{"formula": "Al2BiLaO6", "sg": "No. 44", "xc": "DD-RSH-CAM", "computed largest eigenvalue gap in the neighborhood of the Fermi level [eV]": 5.688, "computed gap between the highest occupied and lowest unoccupied levels [eV]": 5.688}
{"formula": "BiF2O2Y", "sg": "No. 115", "xc": "r2SCAN", "computed largest eigenvalue gap in the neighborhood of the Fermi level [eV]": 2.603, "computed gap between the highest occupied and lowest unoccupied levels [eV]": 2.603}
{"formula": "AsGa3In4P6", "sg": "No. 8", "xc": "HISS", "computed largest eigenvalue gap in the neighborhood of the Fermi level [eV]": 1.413, "computed gap between the highest occupied and lowest unoccupied levels [eV]": 1.413}
{"formula": "Ti5Pt5Ge2Si3", "sg": "Imm2", "xc": "OFR2", "computed largest eigenvalue gap in the neighborhood of the Fermi level [eV]": 1.037, "computed gap between the highest occupied and lowest unoccupied levels [eV]": 1.037}
{"formula": "Ga8S2Se5Te", "sg": "No. 156", "xc": "SCAN0", "computed largest eigenvalue gap in the neighborhood of the Fermi level [eV]": 2.143, "computed gap between the highest occupied and lowest unoccupied levels [eV]": 2.143}
{"formula": "chalcopyrite As2MgSi", "sg": "No. 122", "case": "antimony substituting for magnesium (Sb_Mg), 1 out of 16", "xc": "HSE06", "computed largest eigenvalue gap in the neighborhood of the Fermi level [eV]": 0.542, "computed gap between the highest occupied and lowest unoccupied levels [eV]": 0.000, "expt.": "undoped As2MgSi (I-42d): band gap = 1.83 eV"}
{"formula": "Ge3O8Ti", "sg": "No. 10", "xc": "PBEsol", "computed largest eigenvalue gap in the neighborhood of the Fermi level [eV]": 1.332, "computed gap between the highest occupied and lowest unoccupied levels [eV]": 1.332}
{"formula": "C2Mg", "sg": "No. 136", "case": "palladium substituting for magnesium (Pd_Mg), 1 out of 16", "xc": "PBEsol", "remark": "doubtful: the cell's symmetry or starting geometry may have kept it from a lower structure", "computed largest eigenvalue gap in the neighborhood of the Fermi level [eV]": 1.841, "computed gap between the highest occupied and lowest unoccupied levels [eV]": 1.841}